{"formula": "trigonal Mg₃As₂", "expt.": "Mg3As2 (cubic, Ia-3): band gap = 2.6 eV", "xc": "r2SCAN meta-GGA", "calculated min. direct gap [eV]": 1.69}
{"formula": "HgV₂O₆", "sg": "No. 12", "xc": "r2SCAN+D4", "magnetic moment per atom [μB per atom]": 0.00}
{"formula": "GaSn2TaO6", "sg": "R3", "xc": "a calculation of effective masses (r2SCAN on HSE06's structure, without spin-orbit coupling)", "average hole effective mass (r2SCAN) [m_e]": 0.63, "DOS effective mass of electrons mde [m_e]": 4.57, "lightest principal electron mass [m_e]": 1.14, "heaviest principal electron mass [m_e]": 1.98, "energy separation to the next conduction band at the CBM [eV]": 0.33, "hole density-of-states effective mass [m_e]": 0.64}
{"formula": "rock-salt YSe", "xc": "a learned potential, harmonic, on a structure that the potential relaxed and DFT didn't", "MLIP-predicted lowest ω_opt(Γ) (< 0 if imaginary) [1/cm]": 221, "highest Γ-point phonon frequency without LO-TO splitting (machine-learning potential) [1/cm]": 221, "phonon ω_min over cell-doubling q (ML potential, < 0 if imaginary) [1/cm]": 51, "largest imaginary phonon frequency from a machine-learning potential (given as negative, 0 if none) [1/cm]": 0, "MLIP maximum phonon frequency [1/cm]": 221, "average phonon frequency from a machine-learning interatomic potential [1/cm]": 144}
{"formula": "HoIn₉", "sg": "No. 65", "xc": "a learned potential, Reuss's bound at 300 K, on a structure that the potential relaxed and DFT didn't", "MLIP-predicted bulk modulus (Reuss average) at 300 K [GPa]": 43.6}
{"formula": "gamma-Na2BeF4", "sg": "Pnma", "expt.": "density = 2.47 g/cm³", "xc": "r2SCAN meta-GGA", "density ρ [g/cm^3]": 2.53, "decomposition energy ΔEd (compound minus competing phases) [meV/atom]": -30, "E_coh [eV/atom]": 4.60}
{"formula": "Sr₃N", "sg": "No. 193", "xc": "r2SCAN, for the best-conducting or the mean polarisation", "lowest plasmon resonance energy (max-conductivity or avg. polarization) [eV]": 1.83}
{"formula": "TiMoB2", "sg": "Pmc21", "xc": "DFT (PBE)", "formation energy [eV/atom]": -0.81}
{"formula": "IrPt3Al3Si", "sg": "R3", "case": "no spin", "xc": "r2SCAN meta-GGA", "formation energy [eV/atom]": -0.94}
{"formula": "Sc₂TcH₂", "sg": "No. 139", "xc": "r2SCAN meta-GGA", "density ρ [g/cm^3]": 5.10, "E_coh [eV/atom]": 4.18, "D(EF) [per eV per atom]": 0.517}
{"formula": "LiI", "sg": "P63/mmc", "expt.": "LiI (Fm-3m): optical gap = 5.94 eV (lowest exciton peak)", "xc": "HSE06 hybrid DFT", "calculated VBM–CBM gap [eV]": 5.35}
{"formula": "NaSr₃Mg₄Rh₂", "sg": "No. 6", "xc": "r2SCAN meta-GGA", "magnetic moment per atom [μB per atom]": 0.00}